Calculated properties

compound; symmetry; case; experiment; theory; computed direct band gap [eV]
rhombohedral gallium aluminum oxide (GaAlO3); R3c, rhombohedral; -; GaAlO3 (alloy, R-3c): band gap = 6.45 eV (film, XPS energy-loss onset); PBE; 4.036
CuPt-ordered In0.5Ga0.5P (11-20) surface; R3m, rhombohedral; d_slab = 6.0 Å; bulk In0.5Ga0.5P (CuPt-ordered, R3m): band gap = 1.85 eV (298 K, ordered alloy, smallest gap observed); HSE06@PBE; 1.376
CsCl-type cesium auride (110) surface; -; d_slab = 12.4 Å; -; HSE06@PBE; 1.724
CsCl-type thallium iodide (110) surface; Pm-3m, cubic; d_slab = 11.9 Å; bulk TlI (Cmcm): band gap = 2.8 eV; LDA; 1.927